Computed values

Formula & Symmetry & System & experiment & Theory & Remark & Result \\
\hline
monoclinic Bi₃SbTe₆ & P2₁/m & - & - & DFT-PBEsol & without LO-TO splitting & highest zone-center phonon frequency 155 cm⁻¹ \\
Sn2GeSe3 & P3m1 & - & - & DFT-r2SCAN & - & formation energy -0.32 eV per atom \\
Ba3LaAg4 & P4/mmm & (110) surface, 5.6 Å film & - & DFT-r2SCAN & - & calculated band gap 0.00 eV \\
tetragonal TaCu₅(110) surface & P4/mmm & d_slab = 7.7 Å & - & DFT-HSE06 & - & density of states within about 0.2 eV of the Fermi level 0.454 states/eV per atom \\
2H-NbS₂ & - & Ce_Nb defect, 25% Ce doping & - & mTASK & - & density of states within about 0.4 eV of the Fermi level 0.582 states/eV per atom \\
La3Pt2 & R-3 & Lu substituting for La (10-fold site), 1 in 18 & - & MS0 & - & density of states within about 0.4 eV of the Fermi level 0.906 states/eV per atom \\
rhombohedral Y₅CN₄(112̄0) surface & R3̄m & d_slab = 3.4 Å & - & PET-OMat-S (machine-learned potential) & - & surface energy 1.51 J/m² \\
tetragonal TiNb₂Si₂ & P4/mbm & Al_Si defect, sublattice concentration 1/12 & - & DFT-PBEsol & - & substitution energy 1.15 eV \\
Ir7Al & Fm-3m & Hg substituting for Al, 1 in 4 & - & r2SCAN+SOC & - & substitution energy 3.58 eV \\
tetragonal Ta₃Si(100) surface & I4̄ & d_slab = 10.2 Å & - & DFT-r2SCAN & - & surface energy 2.90 J/m² \\
tetragonal BaTiNiAs₂(100) surface & I4̄m2 & d_slab = 12.0 Å & - & vdW-DF-cx & - & largest spin moment on one atom 0.927 μB \\
orthorhombic HfPdSb(010) surface & Pnma & d_slab = 6.5 Å & - & DFT-HSE06 & - & calculated band gap 0.00 eV \\
NbCoP & P-62m & (10-10) surface, 5.2 Å film & - & DFT-r2SCAN & - & surface energy 2.69 J/m² \\
tetragonal Ni₂CuIn(100) surface & I4̄m2 & d_slab = 7.5 Å & - & DFT (LDA) & - & work function 4.74 eV \\
orthorhombic ordered Cd₀.₆Zn₀.₄S₀.₈Te₀.₂ & Imm2 & Te_Zn⁰ defect (next to 4 S), 30-atom cell, μi = μi(pure element) & - & DFT-r2SCAN & - & formation energy 3.39 eV \\
rhombohedral SrCu(112̄0) surface & R3̄m & d_slab = 6.4 Å & - & r2SCAN+SOC & - & density of states within about 0.2 eV of the Fermi level 0.580 states/eV per atom \\
triclinic ordered GaAs₀.₅Sb₀.₅ & P1 & Ge_Ga defect (site 8 of 8), sublattice concentration 1/16 & - & DFT (LDA) & - & calculated gap between filled and empty levels 0.000 eV \\
hexagonal Nb₂GaN(101̄0) surface & P6₃/mmc & d_slab = 10.8 Å & - & DFT-HSE06 & - & work function 4.06 eV \\
Mg3CdO4 & Cmmm & S substituting for O (next to 1 Cd and 5 Mg), 1 in 16 & - & DFT-HSE06 & - & lattice constant a 6.258 Å; lattice constant b 8.929 Å; lattice constant c 3.103 Å; mean distance from the doped site to its 6 nearest neighbours 2.388 Å; change in volume per atom 4.986 % \\
Zr2Mo3Si4 & P21/c & - & - & TASK & - & calculated band gap 0.00 eV \\
HfWSi & Pnma & Al substituting for W, 1 in 8 & - & DFT-r2SCAN & - & lattice constant a 6.847 Å; lattice constant b 3.543 Å; lattice constant c 8.130 Å; mean distance from the doped site to its 6 nearest neighbours 2.625 Å; change in volume per atom -0.028 % \\
trigonal Y₉Al₃SO₂ & P3̄m1 & - & - & DFT (LDA) & doubtful: it includes the strain energy of another functional's geometry & energy of mixing from Y3AlO and Y3AlS in the Pm-3m structure 6.151 meV/atom \\
tetragonal GaAl₂BN₄(100) surface & I4̄ & d_slab = 10.6 Å & - & r2SCAN+D3(BJ)-ATM & doubtful: a missing or small moment may come from starting with too little spin, or none & surface energy 5.22 J/m² \\
rhombohedral Sc₄RhPd₂Ga(101̄0) surface & R3̄m & d_slab = 6.7 Å & - & r2SCAN+SOC & doubtful: it includes the strain energy of another functional's geometry & surface energy 1.56 J/m² \\
NaBH4 & P42/nmc & - & - & BEEF-vdW & - & volume 9.3 Å³ per atom \\
tetragonal Ta₅W(110) surface & P4/mmm & d_slab = 6.9 Å & - & DFT-r2SCAN & - & work function 4.85 eV \\
BaCrO4 & I41/a & Mo substituting for Cr, 1 in 10 & undoped BaCrO4 (Pnma): band gap = 2.63 eV (powder, UV-visible diffuse reflectance) & DFT-r2SCAN & - & calculated widest gap near the Fermi level 2.977 eV; calculated gap between filled and empty levels 2.977 eV \\
trigonal Mn₂Rh₃Sb(101̄0) surface & P3̄m1 & d_slab = 11.3 Å & - & DFT-HSE06 & - & work function 4.19 eV \\
tetragonal Mn₂Fe₄Ga₂C & P4/mmm & Pb_Ga defect, 12.5% Pb doping & - & N12 & - & density of states within about 0.4 eV of the Fermi level 0.844 states/eV per atom; spin polarisation near the Fermi level -41.05 %; net spin moment of the cell 48.71 μB; largest spin moment on one atom 2.204 μB \\
monoclinic AgAuCl₄ & C2/c & 2D sheet, 1-layer slab & - & HSE06+D3 & - & calculated band gap 2.41 eV \\
cubic TiRuRhIn(110) surface & F4̄3m & d_slab = 4.4 Å & - & N12 & - & work function 4.25 eV \\
monoclinic Bi₅As₃Se₁₂ & Pm & - & - & DFT-HSE06 & - & mean distance from Bi to its 7 nearest neighbours 3.121 Å; mean distance from As to its 7 nearest neighbours 3.058 Å \\